DFT results

Q: What does DFT-HSE06 give for a P-for-Se substitution (site 2 of 2) in Zn₂SeTe (space group Pmm2, orthorhombic) (on 1 of 6 sublattice sites)?
A: The calculated largest energy gap near the Fermi level is 2.032 eV and the calculated HOMO-LUMO gap is 0.000 eV.
Measurements on undoped ZnSe0.5Te0.5 (alloy, F-43m) find a band gap of 2.12 eV.

Task: estimate the DFT-r2SCAN result for Os substituting for Fe in FePS (space group P21/c) (1 in 12).
Answer: calculated largest energy gap near the Fermi level 0.636 eV and calculated HOMO-LUMO gap 0.636 eV
In the lab, undoped FePS (arsenopyrite type, P21/c) shows a band gap of 0.25 eV (ceramic, thermal gap, from data above 500 K, resistivity versus temperature).

Q: What does DFT-PBEsol give for Sn substituting for Ge (site 1 of 6) in GeS2 (space group Pc) (1 in 12)?
A: The calculated largest energy gap near the Fermi level is 2.226 eV and the calculated HOMO-LUMO gap is 2.226 eV.
As measured, undoped GeS2 (amorphous) has an optical gap of 3.15 eV.

Q: What does B1WC give for a neutral Sb vacancy in In2AsSb (space group Pmc21) (32-atom cell) (remark: doubtful: the k-mesh, or the interpolation on it, may be too coarse)?
A: The calculated largest energy gap near the Fermi level is 0.497 eV, the calculated HOMO-LUMO gap is 0.497 eV and the net magnetic moment of the simulation cell (spin only) is 1 μ_B.
Experimentally, InAs0.50Sb0.50 (alloy, zinc blende, F-43m) has a band gap of 0.11 eV (film, 5 K, magneto-infrared transmission).